Calculated properties

PET-OMat-S (machine-learned potential) predicts that HgMg4S6Sn3Te2 (space group I4mm) has a maximum zone-centre vibrational frequency of the computational cell of 330.8 cm^-1.
r2SCAN+SOC predicts that the point defect Sb_i^0 in AlNb2Sb3 (space group P-4m2) (supercell of 24 atoms) has a mean density of states in a window of roughly ±0.4 eV centred on EF of 0.355 states/eV per atom.
GGA-PBEsol gives K2Na2ThO4 (space group C2/m) a calculated maximum gap around the Fermi energy of 2.038 eV and a calculated gap between the highest occupied and lowest unoccupied levels of 2.038 eV.
GGA-PBEsol predicts that a slab cut parallel to the (110) plane of O2Zr (approximately 7 Å thick) has an E_vac − E_CBM of 2.24 eV.
PBEsol+SOC predicts that the (100) surface of KCeSe4 (space group P4/nbm) (6.3 Å film) has a magnetization M of 0.16 μB/atom.
HSE gives the (110) face of CuS2Sb (space group C2/c) (d_slab = 14.7 Å) a calculated direct gap Eg,dir of 0.949 eV. Measurements on bulk CuS2Sb (orthorhombic chalcostibite, Pnma) find a smallest direct gap of 1.41 eV (powder, UV-VIS-NIR diffuse reflectance).
r²SCAN predicts that Na substituting for Ta in NiTa2O6 (space group P42/mnm) (1 in 8) has a calculated gap between the highest occupied and lowest unoccupied levels of 0.000 eV.
r²SCAN gives a neutral Ca vacancy in CaCuO2 (space group Cmmm) (32-atom cell) a mean radial displacement of the defect's first coordination shell (positive outward) of 0.124 Å and a maximum change in position of a host atom of 0.277 Å.
HSE predicts that the (11-20) face of In2IrZn (space group P63/mmc) (d_slab = 11.1 Å) has a calculated band-gap energy of 0.00 eV.
OFR2 gives LaCu6Si2 (space group P4/mmm) (remark: doubtful: it includes the strain energy of another functional's geometry) a formation energy of -0.29 eV per atom.
HSE predicts that a neutral Au-on-Rh antisite in Y3Rh2AuIn3 (space group P31m) (27-atom cell) has a mean density of states in a window of roughly ±0.4 eV centred on EF of 0.512 states/eV per atom.
PBEsol+SOC gives the (100) surface of YFePdSi2 (space group I-4m2) (5.9 Å film) (remark: doubtful) a magnetization M of 0.11 μB/atom.
r²SCAN gives Cu4NbRh (space group F-43m) a length of lattice vector a of 6.726 Å.
MS-B86bl gives the (110) face of CsH6KSi (space group F-43m) (d_slab = 5.7 Å) (remark: doubtful: it includes the strain energy of another functional's geometry) an E_surf of 0.08 J/m^2.
r2SCAN+SOC gives the (11-20) surface of Nb2CN (space group P63/mmc) (7.8 Å film) a WF of 3.59 eV.
GGA-PBEsol gives GeNi5 (space group C2/m) a mean density of states in a window of roughly ±0.4 eV centred on EF of 1.387 states/eV per atom, a spin polarisation of the electronic states near the Fermi level of -9.66 % and a largest local magnetic moment (spin contribution) of 0.130 Bohr magnetons.
PET-OMat-S (machine-learned potential) predicts that the point defect Cr_Ti^0 in CrCu2S8Ti3 (space group R-3m) (supercell size: 28 atoms, reference: pure elements) (remark: not the ground state) has an E_f of 1.71 eV.
MACE-MPA-0+D3(BJ) (machine-learned potential) predicts that GaIn5S3Se3 (space group Cm) (remark: without LO-TO splitting) has a highest optical phonon frequency at Γ of 293 cm^-1.
HSE predicts that AgAu2Sn (space group P4/mmm) has a mean density of states in a window of roughly ±0.4 eV centred on EF of 0.261 states/eV per atom.
r²SCAN gives the point defect Ga_Zn in As4Ca3Zn2 (space group C2/m) (1 out of 8) a substitution energy E_sub of 0.19 eV.
r2SCAN+D3(BJ)-ATM predicts that ScNbRuRh (space group F-43m) has a volume per atom of 15.9 Å³ per atom.
GGA-PBEsol gives the point defect Mn_Sc (site 2 of 5) in Al3FeSc12 (space group P4/mmm) (1 out of 24) a mean density of states in a window of roughly ±0.4 eV centred on EF of 1.279 states/eV per atom, a spin polarisation of the electronic states near the Fermi level of -9.19 % and a largest local magnetic moment (spin contribution) of 2.933 Bohr magnetons.
r2SCAN+D4 predicts that Au3Ba2Ga3SrZn6 (space group Fmm2) has a volume per atom of 21.4 Å³ per atom.
HISS+SOC gives the point defect Zn_Si in BaSi2 (space group P6/mmm) (1 out of 24) a mean density of states in a window of roughly ±0.4 eV centred on EF of 0.334 states/eV per atom.
GGA-PBEsol gives AgRh2Sn4 (space group R-3m) (remark: without LO-TO splitting) a highest optical phonon frequency at Γ of 195 cm^-1.
HISS predicts that MgSc2Pd4Sn (space group R-3m) has a calculated band-gap energy of 0.00 eV.
PET-OMAD-S (machine-learned potential) predicts that Bi3K2Mg4Rb2Sb (space group I4mm) has a VRH shear modulus G of 12.04 GPa, a Hill Young's modulus EH of 30.05 GPa, a maximum zone-centre vibrational frequency of the computational cell of 242.6 cm^-1, a ΔE_mix vs. P4mm RbKMg2Bi2 and P4mm RbKMg2Sb2 of 1.480 meV per atom, a ν_VRH of 0.248 and a longitudinal wave speed cL in a polycrystal of 2.820 km/s.
r²SCAN gives the (100) surface of ε-Ag3Sn (space group Pmmn) (4.8 Å film) a mean density of states in a window of roughly ±0.2 eV centred on EF of 0.477 states/eV per atom.
r2SCAN+D3(BJ) predicts that Na2ScSe4Y (space group P2/m) has a calculated maximum gap around the Fermi energy of 1.833 eV and a calculated gap between the highest occupied and lowest unoccupied levels of 1.833 eV.
HSEsol gives Sb2AsTeS (space group C2/m) a calculated band-gap energy of 0.39 eV.
HSE gives Co substituting for Ni (site 5 of 5) in PtNi12Sb3 (space group P4/mmm) (8.33% Co) a spin polarisation of the electronic states near the Fermi level of -18.72 %, a total spin moment per cell of 8.513 Bohr magnetons and a largest local magnetic moment (spin contribution) of 1.805 Bohr magnetons.
HSE gives the point defect I_i^0 in I4Sr (space group P-1) (I-rich environment, 30 atoms per supercell) an E_f of 0.98 eV.